wadsleyite-type Zn2SiO4: theory against experiment

Volume
- calculated, rigid-ion Morse (force field): 9.566 Å³/atom
- calculated, DFT-PBEsol: 9.941 Å³/atom
- calculated, PET-OMAD-S (machine-learned potential): 9.902 Å³/atom
- calculated, DFT-HSE06: 9.983 Å³/atom
- calculated, PET-MAD-S 1.6 (machine-learned potential): 9.867 Å³/atom
- calculated, DFT-r2SCAN: 9.881 Å³/atom
- experiment: 9.90 Å³/atom (diffraction)

Density
- calculated, DFT-HSE06: 5.295 g/cm³
- calculated, DFT-r2SCAN: 5.35 g/cm³
- experiment: 5.34 g/cm³ (beta (modified spinel))